{"compound": "Ga2PAs", "space_group": "P-4m2", "system": "on the lattice of In2PAs", "method": "PET-OMAD-S (machine-learned potential)", "remark": "without LO-TO splitting", "ω_max(Γ) [cm^-1]": 262}
{"compound": "cubic calcium titanate", "space_group": "#221", "method": "DFT (PBEsol)", "ΔHf [eV per atom]": -3.18, "experiment": "CaTiO3 (Pnma): formation enthalpy = -1660.6 kJ/mol (298 K)"}
{"compound": "rhombohedral Ta4Nb3C7", "space_group": "#166", "method": "PET-OMat-S (machine-learned potential)", "ΔHf [eV per atom]": -0.59}
{"compound": "tetragonal titanium dioxide", "space_group": "#137", "system": "same cell size and shape as ZrO2", "method": "GW (G₀W₀@PBE)", "calculated band gap [eV]": 2.78, "experiment": "TiO2 (TiO2(B)): band gap = 3.0 eV (n-type)"}
{"compound": "ScGeBiSe4", "system": "freestanding sheet", "method": "DFT (r2SCAN)", "average nearest-neighbor distance ⟨dNN⟩ [Å]": 2.764, "thickness t measured between outermost atomic centres [Å]": 9.892, "unit-cell edge length a [Å]": 4.009, "mean radius of the first coordination shell around the selenium site [Å]": 2.848}
{"compound": "rhombohedral PbSnTe2", "space_group": "#166", "method": "DFT (PBE)", "unit-cell edge length a [Å]": 4.587, "unit-cell edge length c [Å]": 22.50, "D_calc [g/cc]": 7.059, "average nearest-neighbor distance ⟨dNN⟩ [Å]": 3.228}
{"compound": "hexagonal YAlSe3", "space_group": "#194", "method": "SevenNet-l3i5 (machine-learned potential)", "volume [Å³ per atom]": 26.1}
{"compound": "zinc-blende Si0.5Ge0.5", "system": "ε_biax = -1.5% in the (001) plane", "method": "GFN1-xTB (tight binding)", "volume [Å³ per atom]": 22.8}
{"compound": "monoclinic ordered Sc0.75Ga0.25N", "space_group": "#6", "system": "same cell size and shape as In3GaN4", "method": "LAK", "calculated min. direct gap [eV]": 3.280}
{"compound": "tetragonal TiNbN2", "space_group": "#141", "method": "MACE-MPA-0 (machine-learned potential)", "volume [Å³ per atom]": 10.2}
{"compound": "tetragonal ScFeNiSi3", "space_group": "#139", "method": "DFT (PBE)", "volume [Å³ per atom]": 14.4}
{"compound": "SiGeS2Se2", "system": "sheet", "method": "revPBE", "EA [eV]": 5.73}
{"compound": "orthorhombic MnCoPtCu", "space_group": "#47", "method": "DFT (PBEsol)", "remark": "doubtful", "net spin moment [μ_B/atom]": 1.22}
{"compound": "trigonal ordered Ga0.5In0.5CuO2", "space_group": "#164", "method": "MACE-MPA-0 (machine-learned potential)", "G_VRH [GPa]": 43.81, "Hill Young's modulus EH [GPa]": 118.1, "elastic stiffness c11 [GPa]": 176.9, "elastic stiffness c12 [GPa]": 83.61, "elastic stiffness c13 [GPa]": 87.25, "elastic stiffness c33 [GPa]": 336.9}
{"compound": "B3PSb2", "space_group": "P3m1", "system": "+2% biaxial strain in the (0001) plane", "method": "DFT (LDA)", "average electron effective mass [m0]": 0.36}
{"compound": "tetragonal RbPbI2Br", "space_group": "#123", "system": "at a pressure of 1 GPa", "method": "SCAN", "orientationally averaged effective hole mass (harmonic average) [m0]": 0.121}
{"compound": "monoclinic Pd3NiGe4", "space_group": "#6", "system": "at a pressure of 2.5 GPa", "method": "DFT (PBEsol)", "longest Ge–X distance (X = first-shell neighbor) [Å]": 2.822, "volume change [%]": -1.619}
{"compound": "cubic niobium nitride", "space_group": "#225", "method": "PET-MAD-S 1.6 (machine-learned potential)", "Debye temperature ΘD from the average sound velocity [K]": 456.6, "experiment": "Debye temperature = 363 K (calorimetric, heat capacity)"}
{"compound": "PbCdI4", "space_group": "P3m1", "system": "+1.2% biaxial strain in the (0001) plane", "method": "PBE+D3(BJ)", "unit-cell edge length a [Å]": 4.423, "unit-cell edge length c [Å]": 13.81, "D_calc [g/cc]": 5.872, "average nearest-neighbor distance ⟨dNN⟩ [Å]": 3.131, "minimum first-shell coordination distance d_min of Pb [Å]": 3.222, "longest Pb–X distance (X = first-shell neighbor) [Å]": 3.222}
{"compound": "L21 LaAg2In", "system": "+3% biaxial strain in (110), no Poisson relaxation", "method": "PET-MAD-S 1.6 (machine-learned potential)", "ΔE vs. the undeformed cell [meV/atom]": 16.59, "mean in-plane stress σ∥ (positive = tensile) [GPa]": 3.491}
{"compound": "tetragonal ordered Hf0.8Zr0.2N", "space_group": "#139", "system": "ε_biax = -2% in the (001) plane", "method": "DFT (PBEsol)", "average DOS within approximately ±0.2 eV of the Fermi level [states/eV per atom]": 0.289, "mean in-plane stress σ∥ (positive = tensile) [GPa]": -15.96}
{"compound": "delafossite LuAgO2", "method": "DFT (LDA)", "volume [Å³ per atom]": 14.8}
{"compound": "monoclinic Pd2Ag7Cu3Sn4", "space_group": "#6", "system": "under uniaxial strain of -2.4% in the [001] direction", "method": "DFT (PBEsol)", "unit-cell edge length a [Å]": 5.854, "lattice parameter b [Å]": 4.609, "unit-cell edge length c [Å]": 9.853, "D_calc [g/cc]": 10.20, "average nearest-neighbor distance ⟨dNN⟩ [Å]": 2.766, "minimum first-shell coordination distance d_min of Pd [Å]": 2.746}
{"compound": "lithium tetrabromoaluminate", "system": "freestanding sheet", "method": "PET-OMAD-S (machine-learned potential)", "ΔHf [eV per atom]": -1.37}